Computed values

When Ir4La2Sb3As (space group P-4m2) is calculated with r2SCAN, the bulk elastic modulus is 146 GPa.
When Ru2CuZn9 (space group P4/mmm) is calculated with r2SCAN, the bulk elastic modulus is 138 GPa.
We ran vdW-DF-cx, Reuss's bound, as under hydrostatic pressure on paraelectric SbSI and found that its bulk elastic modulus is 21 GPa.
When AuLaSb2 (space group P4/nmm) is calculated with PBE, the bulk elastic modulus is 65 GPa.
We ran r2SCAN, Reuss's bound, as under hydrostatic pressure on rhombohedral GeTe and found that its bulk elastic modulus is 28 GPa. As measured, it has a bulk modulus of 49.9 GPa.
When IrNiMo2 (space group Pmm2) is calculated with r2SCAN, the bulk elastic modulus is 292 GPa.
We ran PBEsol on cubic Laves phase Cu2Mg and found that its bulk elastic modulus is 105 GPa. Experimentally, it has a bulk modulus of 87.99 GPa (298 K, adiabatic).
We ran revTPSS on AlSb and found that its bulk elastic modulus is 54 GPa. In experiments on AlSb (F-43m), the bulk modulus is 58 GPa (zincblende).
We ran r2SCAN on MnCr4 (space group I4/m) and found that its bulk elastic modulus is 71 GPa.
When Li (space group Im-3m) is calculated with vdW-DF2, the bulk elastic modulus is 15 GPa. Measurements on it find a bulk modulus of 11.43 GPa (295 K, average of several measurements).
When ZnHf2Sc (space group I4/mmm) is calculated with r2SCAN, the bulk elastic modulus is 93 GPa.
We ran r2SCAN on MnW5Ta6 (space group Immm) and found that its bulk elastic modulus is 202 GPa.
We ran MS2 on antifluorite Mg2Sn (space group Fm-3m) and found that its bulk elastic modulus is 45 GPa. Experimentally, Mg2Sn (Fm-3m) has a bulk modulus of 41.3 GPa (single crystal, from measured single-crystal elastic constants).
We ran r2SCAN on Ga16Co7Ti6 (space group I4/mmm) and found that its bulk elastic modulus is 135 GPa.
We ran MS2 on NaCl-type LiH and found that its bulk elastic modulus is 38 GPa. Experiment gives it a bulk modulus of 34.8 GPa (polycrystal, 298 K, isothermal, 7Li isotope, Born-Mayer fit, static compression).
When bcc Rb is calculated with revTPSS, the bulk elastic modulus is 3 GPa. As measured, Rb (Im-3m) has a bulk modulus of 2.6 GPa (cubic, 298 K).
We ran MS2 on half-Heusler SnNiZr (space group F-43m) and found that its bulk elastic modulus is 134 GPa.
We ran SCAN on LiF and found that its bulk elastic modulus is 80 GPa. Measurements on LiF (Fm-3m) find a bulk modulus of 65 GPa (isothermal, static compression).
When C15 HfV2 (space group Fd-3m) is calculated with revPBE, the bulk elastic modulus is 128 GPa. Measurements on it find a bulk modulus of 117 GPa (sound velocity).
When SnLa2CaO (space group P4/mmm) is calculated with r2SCAN+rVV10, the bulk elastic modulus is 70 GPa.
When In2NbTi3 (space group P-3m1) is calculated with r2SCAN, the bulk elastic modulus is 119 GPa.